Simulation summary

Task: estimate the DD-r2SCANH with spin-orbit coupling result for 1T-HfSe$_{2}$.
Answer: calculated electronic band gap 1.12 eV
In the lab, it shows a band gap of 1.13 eV (1T octahedral layered).

Task: estimate the r²SCAN result for Hf$_{3}$Pt$_{3}$Zn$_{2}$ in P6$_{3}$/mcm.
Answer: calculated electronic band gap 0.00 eV

Task: estimate the DD-r2SCANH with spin-orbit coupling result for In$_{2}$TeS$_{2}$ in Cmc2$_{1}$.
Answer: calculated electronic band gap 1.92 eV

Task: estimate the HSE result for Ce2Nd2O7 in Fd-3m (remark: 4f levels left out).
Answer: calculated electronic band gap 4.00 eV

Q: What does r²SCAN give for Hf$_{3}$Ti$_{2}$Ge$_{3}$ in P6$_{3}$/mcm?
A: The calculated electronic band gap is 0.00 eV.

Task: estimate the HSE result for RbCu$_{2}$VS$_{4}$ in Ama2.
Answer: calculated electronic band gap 2.12 eV
Experimentally, it has a band gap of 1.45 eV (optical measurement).

Q: What does HSE give for Rb$_{2}$CdGeTe$_{4}$ in I$\bar{4}$2m?
A: The calculated electronic band gap is 1.41 eV.

Task: estimate the HSE result for half-Heusler ZrIrAs.
Answer: calculated electronic band gap 1.06 eV

Task: estimate the r²SCAN result for SrTa$_{2}$O$_{6}$ in Pbam.
Answer: calculated electronic band gap 3.65 eV
As measured, SrTa2O6 (orthorhombic, Pnma) has a band gap of 4.4 eV.

Task: estimate the HSE result for Cu$_{8}$Mg$_{16}$In$_{7}$TaSe$_{32}$ in P1.
Answer: calculated electronic band gap 0.49 eV

Q: What does HSE give for MgZn$_{2}$Se$_{3}$ in Cc?
A: The calculated electronic band gap is 2.84 eV.

Task: estimate the r2SCANh result for Ge23O44(CO4) in C2.
Answer: calculated electronic band gap 5.01 eV